First-principles data

compound & symmetry & case & method & remark & result & measured \\
\hline
GaAlP2 & P3m1 & (11-20) surface, 3.8 Å film & HSE06@PBE & - & ionisation energy 6.38 eV & - \\
ordered Sn$_{0.5}$Ge$_{0.5}$Se & P2$_{1}$/m & two-dimensional crystal, 4-layer-thick film & rev-vdW-DF2 & - & mean distance to the closest neighbouring atom 2.642 Å; thickness between the outermost atoms 19.82 Å; mean spacing of neighbouring layers 5.719 Å & - \\
Hf$_{2}$ZrSeS$_{5}$ & - & neutral Hf$_{\mathrm{Zr}}$ in a sheet, vs. pure elements, 36 atoms/cell & PBE & doubtful: it includes the strain energy of another functional's geometry & formation energy E$_{f}$ -0.21 eV & - \\
γ′-TiCo$_{3}$ & - & (111) facet, 6.1 Å thick layer & r2SCAN & doubtful: it includes the strain energy of another functional's geometry & surface energy 2.43 J m⁻² & - \\
GeSi$_{5}$ & P$\bar{1}$ & neutral Si$_{\mathrm{i}}$, 24-atom host supercell, Si-rich regime & MACE-MPA-0 (machine-learned potential) & - & formation energy E$_{f}$ 3.32 eV & - \\
AlIn2GaTe4 & I222 & - & HSE06 & doubtful: the step to a band edge, which was taken from another method's bands, may not hold here & calculated energy gap 0.00 eV & - \\
Be3Ga & P-6m2 & - & PBE & - & near-Fermi-level density of states (DOS, window half-width ≈ 0.4 eV) 0.211 states/eV per atom & - \\
KLi$_{2}$PS$_{4}$ & I$\bar{4}$2m & neutral Li$_{\mathrm{P}}$, supercell of 32 atoms & optB86b-vdW & - & calculated max. energy gap near E$_{F}$ 1.983 eV; calculated highest occupied to lowest unoccupied eigenvalue gap 1.983 eV & - \\
NbSiC2 & P3m1 & neutral C vacancy (site 4 of 6), 48-atom cell & r2SCAN & - & near-Fermi-level density of states (DOS, window half-width ≈ 0.4 eV) 0.322 states/eV per atom & - \\
In2Ga4P3As3 & Cm & - & revPBE & - & calculated energy gap 0.68 eV & - \\
ordered W$_{0.5}$Mo$_{0.5}$O$_{3}$ & Pmn2$_{1}$ & two-dimensional crystal, 1 layer thick & HSE06@PBE & - & calculated energy gap 2.86 eV & - \\
Si & - & (001) facet, d$_{slab}$ = 5.4 Å, hydrogen termination & r2SCAN+rVV10 & - & E$_{vac}$ − E$_{CBM}$ 3.31 eV & - \\
TiS$_{3}$ & P2$_{1}$/m & neutral V$_{\mathrm{S}}$ (site 3 of 3), -1% biaxial strain in the (001) plane, 32-atom supercell & GFN1-xTB (tight binding) & - & calculated max. energy gap near E$_{F}$ 0.648 eV; calculated highest occupied to lowest unoccupied eigenvalue gap 0.648 eV & undoped TiS3 (P21/m): band gap 1.07 eV (optical absorption) \\
Al$_{6}$As$_{3}$SbP$_{2}$ & Cm & (010) facet, 12.1 Å thick layer & PBEsol & - & ionisation energy 5.13 eV & - \\
ordered Mg$_{0.5}$Hg$_{0.5}$S & R3m & P$_{\mathrm{S}}$ (next to 1 Hg and 3 Mg), substituted fraction x = 1/14 & PBE & doubtful & net μ$_{spin}$ per cell 0.498 μB; largest on-site spin moment 0.091 μB & - \\
TaVN$_{2}$ & Cm & C$_{\mathrm{N}}$ (site 2 of 6), x_C = 16.7% & LAK & - & near-Fermi-level density of states (DOS, window half-width ≈ 0.4 eV) 0.166 states/eV per atom & - \\
AuGaO2 & P63/mmc & neutral Au vacancy, 32-atom cell, from the pure elements & PET-OMat-S (machine-learned potential) & - & formation energy E$_{f}$ 0.02 eV & - \\
Ti3InN4 & Pm-3m & neutral Ti-on-In antisite, 32-atom cell, from the pure elements & LDA & doubtful: it includes the strain energy of another functional's geometry & formation energy E$_{f}$ -6.68 eV & - \\
Bi$_{2}$Te$_{3}$ & R$\bar{3}$m & two-dimensional crystal, 3-layer-thick film & PET-OMat-S+D3(BJ) (machine-learned potential) & - & cleaving energy 0.41 J m⁻² & - \\
AlIn$_{5}$P$_{2}$As$_{3}$Sb & Cm & - & B3LYP & doubtful: it includes the strain energy of another functional's geometry & energy of mixing ΔE$_{mix}$ (reference states: In$_{6}$P$_{2}$As$_{3}$Sb and Al$_{6}$P$_{2}$As$_{3}$Sb, both in space group Cm) 16.59 meV per atom & - \\
monoclinic NbTe$_{2}$ & - & (010) facet, 5.4 Å thick layer & rev-vdW-DF2 & - & near-Fermi-level density of states (DOS, window half-width ≈ 0.2 eV) 0.697 states/eV per atom & - \\
K$_{3}$Au$_{3}$Sb$_{2}$ & R$\bar{3}$m & - & PBE & - & calculated max. energy gap near E$_{F}$ 1.104 eV; calculated highest occupied to lowest unoccupied eigenvalue gap 1.104 eV & - \\
Li3AgPCl(11-20) slab & R3m, No. 160 & thickness t = 3.5 Å & WC & - & E$_{vac}$ − E$_{CBM}$ 2.04 eV & - \\
rhombohedral LiNbO$_{3}$ & R3c & (11$\bar{2}$0) facet, 5.2 Å thick layer & r2SCAN & - & ionisation energy 7.08 eV & - \\